Computed values

PBE+D3(BJ) gives a two-dimensional structure of CdCl2-type NiCl₂ (space group R3̄m, #166) (1-layer slab) an ionization energy of 6.6 eV. WC gives the (100) surface of In2GaNAs2 (space group Imm2) (3.9 Å film) (remark: doubtful: it includes the strain energy of another functional's geometry) a surface energy per unit area of 0.4 J m⁻². PBE+rVV10L gives a two-dimensional structure of HfTaTe₄ (space group P2/m, #10) (1-layer slab) a density of electronic states g(E) within roughly 0.2 eV on either side of the Fermi level of 0.527 states/eV per atom. DFT (r2SCAN) predicts that the neutral Zn vacancy (site 5 of 6) in Zn₃S₂Se (space group Cm, #8) (36 atoms per supercell, pure elements as reference) (remark: doubtful: it includes the strain energy of another functional's geometry) has an energy of formation of 4.1 eV. DFT (PBEsol) gives the neutral Si vacancy (site 3 of 3) in Ge₅Si₃ (space group P3m1, #156) (Ge-rich environment, 32 atoms per supercell) an energy of formation of 2.3 eV. DFT (PBE) predicts that alpha-NbPd₃(100) (d_slab = 7.8 Å) has a density of electronic states g(E) within roughly 0.2 eV on either side of the Fermi level of 0.908 states/eV per atom. SevenNet-l3i5 (machine-learned potential) gives zinc-blende SiGe (space group F4̄3m, #216) a formation energy from the elements of 0.0 eV atom⁻¹. SCAN gives a neutral C interstitial defect in Ti₄TeS₃ (space group P6̄m2, #187) (32 atoms per supercell, pure elements as reference) (remark: doubtful: it includes the strain energy of another functional's geometry) an energy of formation of 2.1 eV. MACE-MPA-0 (machine-learned potential) predicts that Ni₂Cu₅ (space group C2/m, #12) has a GH of 55.65 GPa and a VRH Young's modulus of 147.8 GPa. RPBE gives ZrSiO₄(100) (space group I4̄m2, #119) (d_slab = 3.7 Å) a conduction band minimum below the vacuum level of 3.3 eV. DFT-LDA predicts that ZrGeTe₄(110) (space group Cmc2₁, #36) (d_slab = 3.8 Å) has a conduction band minimum below the vacuum level of 4.1 eV. DFT (r2SCAN) predicts that S substituting for As in Al3P2As (space group Imm2) (20% S) has a lattice parameter a of 3.896 Å, a cell length b of 11.72 Å, a c lattice constant of 5.504 Å, a doped-site bond distance d_avg, averaged over the 4 nearest neighbours of 2.438 Å and a ΔV/V (per-atom volumes) of -1.346 %. DFT-LDA predicts that neutral I on the Br site (next to 3 Sn) in Pb₂SnBr₂I₄ (space group P3m1, #156) (36 atoms per supercell, pure elements as reference) has an energy of formation of 0.3 eV. DFT (r2SCAN) gives Zr2Se3Te (space group Cm) (remark: doubtful) a density of electronic states g(E) within roughly 0.2 eV on either side of the Fermi level of 0.079 states/eV per atom. hybrid DFT (HSE06) gives HfSiC₂ (space group P3m1, #156) a theoretical widest band gap in the vicinity of the Fermi level of 1.516 eV and a theoretical energy separation between the highest filled and lowest empty states of 1.516 eV. DFT (PBEsol) gives the neutral Ni vacancy in Ni₃RuSi₈ (space group Pm3̄m, #221) (simulation box of 24 atoms) a density of electronic states g(E) within roughly 0.4 eV on either side of the Fermi level of 0.251 states/eV per atom. DFT (PBEsol) gives Si₂CGe(112̄0) (space group R3m, #160) (d_slab = 10.0 Å) a nearest-neighbor distance averaged over all atoms of 2.020 Å, a slab thickness between the outermost nuclei of 10.21 Å and a shortest interatomic distance d_min of 1.834 Å. DFT (PBE) gives the neutral vanadium vacancy in β-Mn₂V₂O₇ (simulation box of 33 atoms) (remark: not the ground state) a total spin magnetic moment of the cell of 25 μ_B and a largest on-site spin moment of 3.988 μ_B. DFT (PBE) gives a two-dimensional structure of TaSn₂S₅Se a density of electronic states g(E) within roughly 0.4 eV on either side of the Fermi level of 0.197 states/eV per atom. DFT (PBEsol) predicts that body-centered cubic Au has a mean atomic volume of 17 Å³/atom. Measurements on Au (Fm-3m) find a volume of 16.96 Å³/atom (diffraction). DFT (PBE) gives CoNi3Si8 (space group Pm-3m) a lattice parameter a of 5.404 Å. PBE+D3(BJ) gives a two-dimensional structure of HgSbS₃ (space group P1̄, #2) (2-layer stack) a theoretical energy gap of 1.1 eV. SevenNet-l3i5 (machine-learned potential) gives RuCo₂(0001) (space group P3̄m1, #164) (d_slab = 12.5 Å) a surface energy per unit area of 3.7 J m⁻². DFT (PBE) gives Y4Hf3SnO14 (space group R-3m) a mean atomic volume of 13 Å³/atom.